Formula  Space group  Case  Functional  Result  experiment
cubic ordered SrZr0.5Ti0.5O3  Fm-3m, No. 225  [001] axis strained uniaxially by -3%  MACE-MPA-0 (machine-learned potential)  ΔE vs. the undeformed cell 11.09 meV/atom; σ (uniaxial, tension positive) -9.194 GPa  -
monoclinic TiWV2O8  Pm, No. 6  fixed Hf2WTiO8 cell  DFT-PBEsol  computed VBM–CBM gap 0.00 eV  -
rhombohedral ordered InTe0.5Se0.5  R3m, No. 160  -1.5% (0001) biaxial strain  PBE+D3(BJ)  out-of-plane strain ε⊥ for the (0001) orientation 1.124 %  -
GaIn2Sb3S9  -  nanosheet  DFT-PBE  average electron effective mass 0.19 m_0  -
tetragonal AuCdSb  P4/nmm, No. 129  -  DFT (LDA)  volume 23.8 Å³/atom  -
In4NP3  R3m  -2% uniaxial strain along [1-100]  DFT-PBE  ΔE vs. the undeformed cell 2.220 meV/atom; σ (uniaxial, tension positive) -1.544 GPa  -
monoclinic ZnCd5S5Se  P2, No. 3  -  DFT-PBEsol  volume 24.3 Å³/atom  -
rhombohedral scandium chromite  R3c, No. 161  -  DFT-HSE06  computed VBM–CBM gap 4.16 eV  -
zinc-blende CdTe  F-43m  -  CHGNet 0.3.0 (machine-learned potential)  volume 36.5 Å³/atom  volume = 34.01 Å³/atom (diffraction)
monoclinic GeSi2O6  C2, No. 5  fixed ZrSi2O6 cell  DFT-PBEsol  average electron effective mass 0.52 m_0  -
tetragonal AsCoO3  P4mm, No. 99  under 5 GPa  DFT-r2SCAN  electronic density of states near the Fermi level (within about 0.2 eV) 0.057 states/eV per atom  -
tetragonal Tl2Te5  I4/m, No. 87  -  DFT (LDA)  elastic modulus C44 10.96 GPa; ν_VRH 0.239; isotropic aggregate VP 2.375 km s⁻¹; transverse acoustic velocity vT in polycrystalline form 1.391 km s⁻¹; elastic-constant Debye temperature TD 142.8 K  -